TaSi2C3 [P3m1, trigonal] by LDA (remark: doubtful: it includes the strain energy of another functional's geometry) -> enthalpy of formation -0.1 eV atom⁻¹
InGaP2 [Aem2] by PW91 (remark: doubtful: it includes the strain energy of another functional's geometry) -> enthalpy of formation -0.3 eV atom⁻¹
Na3CuCl4 [P-43m, cubic], constrained to the Na3CuBr4 lattice by PBE -> mean nearest-neighbor separation 2.622 Å, mean distance between the Cl site and its first-shell neighbors 2.472 Å
α-caesium perrhenate [I4_1/amd, tetragonal] by MACE-MPA-0 (machine-learned potential) -> enthalpy of formation -2.1 eV atom⁻¹; vs measured: CsReO4 (Pnma): formation enthalpy = -1076 kJ/mol, or -1.859 eV/atom (298 K)
KBiHf2O6 [Amm2, orthorhombic] by PBEsol -> electron effective mass m* 1.07 m0
rhombohedral KNbO3 [R3m] by HSE06 -> calculated E_gap 3.5 eV
4H-germanium by CHGNet 0.3.0 (machine-learned potential) -> volume per atom 24 Å^3/atom; vs measured: Ge (Fd-3m): volume = 22.64 Å³/atom (298 K, diffraction)
NbSbI [R3m, rhombohedral] by PBE+D3(BJ) -> DOS near E_F (about ±0.2 eV) 0.998 states/eV per atom, Fermi velocity averaged over the Fermi surface 2.623 10⁵ m/s
Cu3In2GaSe6 [P-4m2], -1% biaxial strain in the (001) plane by SevenNet-0 (machine-learned potential) -> strain energy 0.836 meV atom⁻¹, average in-plane stress (tensile positive) -0.547 GPa
PbSnTe2 [Pmma], -0.5% biaxial strain in the (001) plane by r²SCAN (remark: doubtful) -> DOS near E_F (about ±0.2 eV) 0.069 states/eV per atom
RbNaO [P4/nmm, tetragonal] by PBEsol -> calculated E_g (direct) 0.957 eV
Cs2PdAgF6 [Fm-3m, cubic] by PBEsol -> calculated E_gap 0.0 eV
rhombohedral GaLaO3 [R-3c, rhombohedral], (0001) in-plane biaxial strain of +2.4%, no out-of-plane cell relaxation by r²SCAN -> softest optical mode frequency at q = 0 (negative if unstable) 55.93 cm-1
Ba2TiSnO6 [P4/mmm], -1.2% uniaxial strain along [001] by r²SCAN -> strain energy 1.694 meV atom⁻¹, σ (uniaxial, tension positive) -3.130 GPa
Ca3AsSb [Pmm2], +2% biaxial strain in the (001) plane by PBE -> lattice parameter along the a axis 4.889 Å, lattice parameter b 5.393 Å, c-axis lattice parameter 7.147 Å, crystallographic density D_x 2.793 g/cm³, mean nearest-neighbor separation 3.032 Å, minimum first-shell distance around As 2.979 Å
NaMg14Nb [P-6m2, hexagonal] by SCAN -> enthalpy of formation 0.1 eV atom⁻¹
cubic Laves phase TiCo2 by r²SCAN -> D(E_F) 1.411 states/eV per atom
rock-salt NbC [Fm-3m] by PBEsol -> incompressibility 322 GPa; vs measured: bulk modulus = 307 GPa (initial value from lattice parameter compression, shock-based marker pressure scale, high-pressure X-ray diffraction)
matlockite (PbFCl) [P4/nmm], -1% biaxial strain in the (100) plane by PBEsol -> c-axis lattice parameter 7.121 Å, crystallographic density D_x 7.369 g/cm³, mean nearest-neighbor separation 2.688 Å, minimum first-shell distance around Cl 3.057 Å, maximum first-shell bond length around chlorine 3.556 Å, out-of-plane strain normal to (100) 1.063 %; vs measured: unstrained PbFCl (matlockite, P4/nmm): density = 7.05 g/cm³; unstrained PbFCl (matlockite, P4/nmm): a = 4.1, c = 7.22 Å (single crystal, X-ray rotation and Laue)
W2MoSi4Ge2 [C2, monoclinic], (001) biaxial strain, ε = -3.6% by PBE (remark: doubtful: the gap is so narrow that the bands may be crossed or inverted) -> calculated E_gap 0.1 eV
SrCuMnAs2 [I-4m2, tetragonal] by LAK (remark: doubtful: it includes the strain energy of another functional's geometry) -> enthalpy of formation -0.7 eV atom⁻¹
half-Heusler TaFeSb [F-43m] by r²SCAN+rVV10 (remark: without LO-TO splitting) -> maximum zone-center phonon frequency (no LO-TO splitting) 278 cm-1
hexagonal diamond elemental silicon by GFN1-xTB (tight binding) -> volume per atom 22 Å^3/atom; vs measured: Si (Fd-3m): volume = 20.02 Å³/atom (diffraction)
Ca2TiSnO6 [I4/m, tetragonal] by PBE -> calculated E_gap 2.8 eV